With DFT-HSE06, we obtain for rutile TiO2 (P42/mnm) a computed band gap of 3.40 eV. Experimentally, it has a band gap of 2.92 eV (polycrystal, 93% dense, diffuse reflectance).
Calculations on cubic Ba₂BiTaO₆ (+1% uniaxial strain along [111]) with HSE06@PBE yield a computed band gap of 3.69 eV. As measured, Ba2BiTaO6 (R-3) has a band gap of 3.2 eV (film, 40 nm, optical absorption).
Calculations on rhombohedral ordered Sc₀.₅Ga₀.₅N (R3̄m) with DFT-PBEsol yield a computed band gap of 1.39 eV.
Calculations on monoclinic KNaH₂Te₂ (Pm) with DFT-PBE yield a computed band gap of 2.16 eV.
Calculations on rhombohedral Sb₂Te₃ (R3̄m) (+2% biaxial strain in the (0001) plane, other dimensions held) with DFT-PBE yield a computed band gap of 0.00 eV. As measured, unstrained Sb2Te3 (rhombohedral, R-3m) has a band gap of 0.3 eV.
Calculations on WNbS4 (P-3m1) with DFT-r2SCAN yield a computed band gap of 0.00 eV.
With AM05, we obtain for rhombohedral Fe₂CO (R3̄m) a computed band gap of 0.00 eV.
With GW (G0W0@LDA), we obtain for tetragonal BaHI (P4/nmm) (+1.12% shear strain between [100] and [001]) a computed band gap of 3.79 eV.